When rocksalt silver chloride (space group Fm-3m) is calculated with DFT (r2SCAN), the shear modulus is 8 GPa and the Young's modulus is 24 GPa. Experimentally, AgCl (Fm-3m) has a shear modulus of 7.1 GPa and a Young's modulus of 20 GPa. We ran DFT (r2SCAN) on hafnium germanate (space group I4_1/a) and found that its shear modulus is 104 GPa and its Young's modulus is 273 GPa. We ran DFT (r2SCAN) on Ag7CuPd2 (space group Pm) and found that its shear modulus is 34 GPa and its Young's modulus is 92 GPa. We ran DFT (r2SCAN) on RuSrS2 (space group R-3m) and found that its shear modulus is 65 GPa and its Young's modulus is 161 GPa. When TaRhBa2O6 (space group P4/mmm) is calculated with DFT (r2SCAN), the shear modulus is 109 GPa and the Young's modulus is 271 GPa. When Sr2AgO2Cl (space group R-3m) is calculated with DFT (r2SCAN), the shear modulus is 19 GPa and the Young's modulus is 50 GPa. When zincblende zinc sulfide is calculated with DFT (r2SCAN), the shear modulus is 36 GPa and the Young's modulus is 93 GPa. When it is measured, the shear modulus is 31.5 GPa (295 K, Voigt-Reuss-Hill average of measured elastic constants) and the Young's modulus is 74.5 GPa (zinc blende). We ran DFT (r2SCAN) on MgMoO3 (space group P-1) and found that its shear modulus is 88 GPa and its Young's modulus is 226 GPa.